DFT results

Calculations on Hf2 Ir3 Ru3 Sc3 Zr1 (Imm2, orthorhombic) ((010) plane strained biaxially by -0.75%) with r²SCAN yield a volume of 17 Å³/atom.
With PET-OMat-S+D3(BJ) (machine-learned potential), we obtain for C7H7ClO4 (P-1) (+4.5% biaxial strain in the (010) plane) a volume of 11 Å³/atom. In experiments on unstrained C7H7ClO4 (P-1), the volume is 10.36 Å³/atom (120 K, diffraction).
Calculations on Br6 Hf1 Hg3 Se2 (P21/c, monoclinic) with GGA-PBEsol yield a volume of 30 Å³/atom.
With r²SCAN, we obtain for Hf2CN (C2/m) (at 4.5 GPa) a volume of 12 Å³/atom.
With GGA-PBEsol, we obtain for Co2 Ni1 (Fd-3m, cubic) a volume of 11 Å³/atom.
With HSE, we obtain for Ca1 Mg2 Ni1 Se4 (Fmmm, orthorhombic) a volume of 21 Å³/atom.
Calculations on ordered Mo0.5W0.5N2 (P-6m2, hexagonal) with CHGNet 0.3.0 (machine-learned potential) yield a volume of 10 Å³/atom.
Calculations on LuS2 (C2/m) with HSE yield a volume of 22 Å³/atom.
With r²SCAN+D3(BJ), we obtain for 3R-NbS2 (R3m) (at 1 GPa) a volume of 19 Å³/atom.
With r²SCAN+D4, we obtain for C4H5N3O5 (P-1, triclinic) a volume of 9 Å³/atom. When it is measured, the volume is 9.84 Å³/atom (170 K, diffraction).
With r²SCAN, we obtain for Sn4S3Te (Cmmm) a volume of 26 Å³/atom.
Calculations on Ge6 Pb1 Si5 (P3m1, trigonal) with r²SCAN yield a volume of 23 Å³/atom.
With MS-PBEl, we obtain for B1 ZnSe a volume of 19 Å³/atom. In experiments on ZnSe (F-43m), the volume is 22.55 Å³/atom (diffraction).
With MS-B86bl, we obtain for Ba2 K1 P2 Rb1 (P-4m2, tetragonal) a volume of 39 Å³/atom.
Calculations on Pt3Ni4 (Immm) (no spin) with GGA-PBEsol yield a volume of 12 Å³/atom.
Calculations on C10H14O4Pt (P-1, triclinic) (P = 2 GPa) with r²SCAN+D3(BJ) yield a volume of 8 Å³/atom. Experimentally, C10H14O4Pt (P-1) at ambient pressure has a volume of 9.54 Å³/atom (200 K, diffraction).
Calculations on antiperovskite Ba3SnO (Pm-3m, cubic) with rSCAN yield a volume of 33 Å³/atom. Experiment gives it a volume of 32.34 Å³/atom (diffraction).
With GGA-PBEsol, we obtain for ordered Ge0.5Si0.5O2 (I41md, tetragonal) ((001) plane strained biaxially by -1.5%) a volume of 8 Å³/atom.
Calculations on Cd1 Mg4 S8 Zn3 (C2, monoclinic) with PET-MAD-S 1.6 (machine-learned potential) yield a volume of 22 Å³/atom.
Calculations on ZrIrSi (P-62m) with HSE yield a volume of 16 Å³/atom.
Calculations on AlB2-type CrB2 (P6/mmm, hexagonal) with LDA yield a volume of 7 Å³/atom. In the lab, it shows a volume of 7.82 Å³/atom (diffraction).
With HSE, we obtain for Ag3 Na2 P2 Rb1 (R-3m, rhombohedral) a volume of 24 Å³/atom.
With MACE-MPA-0 (machine-learned potential), we obtain for Bi2 Cu1 O6 (C2, monoclinic) a volume of 14 Å³/atom.
With PET-OMat-S (machine-learned potential), we obtain for Cd3 Ru2 Y1 (P6/mmm, hexagonal) a volume of 21 Å³/atom.